Calculated properties

According to PBEsol, monoclinic Ti3SiS8 in C2/m has an E_f of -1.03 eV per atom. At the WC level, BiRuO3 in R3c shows an E_f of -1.15 eV per atom. According to LDA, Al5Co2MnPtAu in Pm (remark: doubtful: it includes the strain energy of another functional's geometry) has an E_f of -0.56 eV per atom. In experiments on BiF3 (Pnma), the formation enthalpy is -899.6 kJ/mol (solution calorimetry). According to r2SCAN+D3(BJ), β-bismuth trifluoride (remark: doubtful: it includes the strain energy of another functional's geometry) has an E_f of -2.66 eV per atom. According to LDA, orthorhombic Mg5S2Se2Te in Imm2 has an E_f of -1.27 eV per atom. As measured, SiC (phase not stated) has a formation enthalpy of -65.3 kJ/mol (298 K, marked uncertain). At the PBEsol level, hexagonal silicon carbide in P-6m2 shows an E_f of 0.96 eV per atom. According to RPBE, rhombohedral AlGaIn2O6 in R3 has an E_f of -1.86 eV per atom. According to LAK, cubic PbCs2F6 in Fm-3m (remark: doubtful: it includes the strain energy of another functional's geometry) has an E_f of -2.67 eV per atom. At the PBE level, cubic HfCa6O8 in Fm-3m (remark: doubtful: it includes the strain energy of another functional's geometry) shows an E_f of -3.07 eV per atom. At the LDA level, rhombohedral CdSnSeTe in R3m shows an E_f of -0.32 eV per atom. At the SevenNet-0 (machine-learned potential) level, rhombohedral Cd6PAs3 in R-3m shows an E_f of 0.05 eV per atom. At the LDA level, TiNbO4 in Cmmm (remark: doubtful: it includes the strain energy of another functional's geometry) shows an E_f of -3.17 eV per atom. According to MACE-MPA-0 (machine-learned potential), orthorhombic In8NiAu in C222 has an E_f of -0.08 eV per atom. In the lab, LiAlO2 (phase not stated) shows a formation enthalpy of -284.5 kcal/mol, or -3.084 eV/atom. According to r2SCAN+D4, alpha-lithium aluminate has an E_f of -3.01 eV per atom. As measured, Cr3Si (Pm-3n) has a formation enthalpy of -30 kcal/mol (298 K). At the LAK level, Cr3Si in Pm-3n (remark: doubtful: it includes the strain energy of another functional's geometry) shows an E_f of 0.14 eV per atom. According to PBEsol+D3, trigonal Ga2Tl2Se3Te in P3m1 (remark: doubtful: it includes the strain energy of another functional's geometry) has an E_f of -0.27 eV per atom. At the MACE-MPA-0 (machine-learned potential) level, orthorhombic Ni2PtFe in Pmm2 shows an E_f of -0.15 eV per atom. At the PBE+D3(BJ) level, rhombohedral Mg2AsBr in R3m shows an E_f of -0.75 eV per atom. At the LDA level, Ga2Pt in P4/mmm shows an E_f of -0.26 eV per atom. According to PET-OMat-S+D3(BJ) (machine-learned potential), trigonal ZrSiC2 in P3m1 has an E_f of -0.06 eV per atom. At the PBE level, a 2D sheet of HfTeO2 shows an E_f of -2.02 eV per atom. According to PBE, monoclinic ScBN2 in Cm has an E_f of -0.99 eV per atom. At the PET-OMat-S (machine-learned potential) level, GaAl6Sb7 in I-4m2 shows an E_f of -0.15 eV per atom. At the LDA level, rhombohedral GaAgSeTe in R3m shows an E_f of 0.02 eV per atom.